Calculated properties

SrSnSe2 (Cm); Hartree-Fock; computed direct band gap: 5.196 eV
HfZrS4 (C2/m); r2SCAN+rVV10; computed direct band gap: 1.364 eV
Mg2Zn4S5Se (Pmm2); HSE; computed direct band gap: 1.248 eV
CdIn2S4 (P-42m); HSE; computed direct band gap: 2.463 eV [experiment: CdIn2S4 (Fd-3m): smallest direct gap = 2.47 eV (300 K, photovoltaic effect)]
Ag2Al2STeSe2 (C2), -0.5% biaxial strain in the (001) plane; B1WC; computed direct band gap: 2.239 eV
BaSnF6 (Fm-3m), +1.6% (001) biaxial strain; DD-r2SCANH+SOC; computed direct band gap: 12.79 eV
Sr3Ti2ZrO9 (P-3m1); evGW@r2SCAN; computed direct band gap: 5.054 eV
BSi2As (I-42d), biaxially strained by +1.5% in the (001) plane, cell otherwise fixed; GW (G0W0 from HSE06); computed direct band gap: 0.794 eV
zinc-blende ZnSe, +0.75% [110] uniaxial strain; DD-RSH-CAM; computed direct band gap: 2.945 eV [experiment: unstrained ZnSe (F-43m): band gap = 2.8 eV (0 K)]
ZnCd4S2Se3 (R3m), -2% (0001) biaxial strain; HSE; computed direct band gap: 1.496 eV; total energy per atom referenced to zero strain: 6.240 meV per atom; ⟨σ∥⟩ (tension positive): -1.922 GPa
TiSi2C3 (P3m1); HSE; computed direct band gap: 2.040 eV
CsSrCO3F (P-6m2); HSE; computed direct band gap: 6.065 eV
beta-Li3Sb, +3% (001) biaxial strain; HLE17; computed direct band gap: 2.544 eV [experiment: Li3Sb (Fm-3m): smallest direct gap = 3.1 eV (film, optical)]
Cu2ZnSnS4 (I-42m), -1.5% uniaxial strain along [100]; r2SCAN0; computed direct band gap: 2.012 eV
Zn2Hg2SSeTe2 (Cmm2); TASK; computed direct band gap: 0.723 eV
MgAl2GeN4 (I-4); HSE; computed direct band gap: 4.457 eV
MgHgTe2 (Pmn21), at the lattice parameters of MgCdTe2; HISS; computed direct band gap: 1.593 eV
wurtzite GaP (P63mc), +3.6% (10-10) biaxial strain; DFT-LDA; computed direct band gap: 0.995 eV [experiment: GaP (P63mc): band gap = 2.19 eV (nanostructure, film, 10 K, photoluminescence excitation)]
BaSbAsO6 (P312), at 4 GPa; DD-r2SCANH; computed direct band gap: 7.001 eV
ilmenite-type MgGeO3 (R-3), +1.5% (10-10) biaxial strain; r²SCAN; computed direct band gap: 4.766 eV [experiment: unstrained MgGeO3 (Pbca): optical gap = 5.68 eV (polycrystal, 295 K, diffuse reflectance)]
LiZrRuAs (F-43m); HSE; computed direct band gap: 1.955 eV
CdAs2 (I4122), -4.5% (110) biaxial strain; DD-r2SCANH; computed direct band gap: 1.657 eV
GeS2 (I41/amd); HSE; computed direct band gap: 1.842 eV
B4N2PAs (P3m1), at 12 GPa; HISS (remark: doubtful); computed direct band gap: 1.350 eV